[r²SCAN] Fe7Ni5P4 (P1): magnetic polarization J = 1.14 T, electron spin polarisation at ε_F = -41 %
[r2SCAN+U] cubic CoF6Rb2 (Fm-3m, no. 225): magnetic polarization J = 0.078 T
[r2SCAN+U+rVV10] triclinic Cl6In2KTi (P-1, no. 2): magnetic polarization J = 0.041 T
[r²SCAN] cubic AlMnNiRh (F-43m, no. 216): magnetic polarization J = 1.12 T, electron spin polarisation at ε_F = 45 %
[r²SCAN] orthorhombic CoIr (Pnma, no. 62): magnetic polarization J = 0.96 T, electron spin polarisation at ε_F = 2 %
[r2SCAN+rVV10] monoclinic PuBr3·6H2O (P2/c, no. 13): magnetic polarization J = 0.21 T
[r²SCAN] monoclinic Cr2S9V4 (C2/c, no. 15): magnetic polarization J = 0.63 T, electron spin polarisation at ε_F = 100 %
[r²SCAN] La4CoZn3 (P4/mmm): magnetic polarization J = 0.062 T, electron spin polarisation at ε_F = -1 %
[r²SCAN] tetragonal AlFeTi2 (P4/mmm, no. 123): magnetic polarization J = 0.077 T, electron spin polarisation at ε_F = -19 %
[r²SCAN] monoclinic MnPZr (P21/m, no. 11): magnetic polarization J = 0.20 T, electron spin polarisation at ε_F = -22 % [experimental value: MnPZr (orthorhombic TiNiSi-type, Pnma): saturation moment per atom = 0.6 μB (2 K, magnetometry)]
[r2SCAN+rVV10] hexagonal AlBa6Sb2 (P-62m, no. 189): magnetic polarization J = 0.025 T, electron spin polarisation at ε_F = 73 %
[r²SCAN] PtAlCrO6 (P42nm): magnetic polarization J = 0.13 T, electron spin polarisation at ε_F = 100 %
[r²SCAN] triclinic Ag2F8RbTi (P-1, no. 2): magnetic polarization J = 0.059 T
[r²SCAN] tetragonal AgSc5 (P4/mmm, no. 123): magnetic polarization J = 0.096 T, electron spin polarisation at ε_F = -8 %
[r2SCAN+U] orthorhombic AlCrF8Na2 (Cmmm, no. 65): magnetic polarization J = 0.24 T
[r²SCAN] triclinic EuN2O2Si2 (P1, no. 1): magnetic polarization J = 0.91 T
[r²SCAN] V3Fe4Ga (R-3m): magnetic polarization J = 0.57 T, electron spin polarisation at ε_F = -6 %
[r2SCAN+rVV10] monoclinic ClCs2O2 (C2/m, no. 12): magnetic polarization J = 0.089 T
[r²SCAN] rhombohedral potassium hexafluoroplatinate(V) (R-3m, no. 166): magnetic polarization J = 0.098 T, electron spin polarisation at ε_F = -100 %
[r2SCAN+rVV10] Pu3Br7Cl (P3m1): magnetic polarization J = 0.48 T, electron spin polarisation at ε_F = 100 %
[r2SCAN+U] TiV3O8 (Cc): magnetic polarization J = 0.25 T
[r²SCAN] monoclinic Co2NiPd8 (C2/m, no. 12): magnetic polarization J = 0.59 T, electron spin polarisation at ε_F = -69 %
[r2SCAN+rVV10] orthorhombic Cl5Na2Np (Cmcm, no. 63): magnetic polarization J = 0.19 T
[r²SCAN] orthorhombic AgCuO2 (Pmmm, no. 47): magnetic polarization J = 0.041 T, electron spin polarisation at ε_F = 14 %
[r2SCAN+U+rVV10] Tl3Cu2PdBr8 (P-3m1): magnetic polarization J = 0.018 T, electron spin polarisation at ε_F = -20 %
[r²SCAN] Rb2NpSi3O9 (P63/m): magnetic polarization J = 0.15 T
[r2SCAN+rVV10] rhombohedral BrHPaS (R3m, no. 160): magnetic polarization J = 0.13 T, electron spin polarisation at ε_F = 100 %
[r²SCAN] cubic BSc6Sn2 (Fm-3m, no. 225): magnetic polarization J = 0.14 T, electron spin polarisation at ε_F = 39 %
[r²SCAN] monoclinic Fe2Ga5Hf4 (P2/m, no. 10): magnetic polarization J = 0.10 T, electron spin polarisation at ε_F = 2 %
[r²SCAN] V5Cr3 (P4/mmm): magnetic polarization J = 0.13 T, electron spin polarisation at ε_F = -40 %
[r2SCAN+U+rVV10] triclinic Cl6PbRbTi (P1, no. 1): magnetic polarization J = 0.049 T
[r²SCAN] tetragonal Cu4NiPd3 (P4/mmm, no. 123): magnetic polarization J = 0.077 T, electron spin polarisation at ε_F = -51 %